According to PBEsol, InAlN2 [I-42d] has a volume of 13 Å³/atom.

At the SevenNet-0 (machine-learned potential) level, Ag3CuNi2Sn2 [P-4m2] shows a volume of 16 Å³/atom.

According to r2SCAN, SbTiNbO6 [#2] (biaxial ε∥ = +1%, (001) plane) has a volume of 12 Å³/atom.

At the PBE level, ordered MgS0.5Te0.5 [#115] shows a volume of 28 Å³/atom.

According to vdW-DF, rock-salt ZrN [Fm-3m] (+1.5% biaxial strain in the (110) plane) has a volume of 13 Å³/atom. In experiments on unstrained ZrN (Fm-3m), the volume is 11.99 Å³/atom (diffraction).

According to PBE+U, CdTaVO6 [#2] has a volume of 13 Å³/atom.

At the rev-vdW-DF2 level, Ge4STe3 [Pm] (+4.5% biaxial strain in the (010) plane) shows a volume of 28 Å³/atom.

According to PBE, CoFe [R-3m] has a volume of 11 Å³/atom. When CoFe (Pm-3m) is measured, the volume is 11.66 Å³/atom (diffraction).

According to PBE, Al3BSb4 [#215] (under uniaxial strain of -1% in the [001] direction) has a volume of 27 Å³/atom.

According to PBE, K2NaAlF6 [Fm-3m] (+2% biaxial strain in the (111) plane) has a volume of 15 Å³/atom. In the lab, unstrained K2NaAlF6 (Fm-3m) shows a volume of 13.36 Å³/atom (diffraction).

At the GFN1-xTB (tight binding) level, Sn4GeSi7 [Pm] shows a volume of 25 Å³/atom.

According to GFN1-xTB (tight binding), InGa2Al2P5 [#160] (biaxial ε∥ = -3%, (11-20) plane) has a volume of 22 Å³/atom.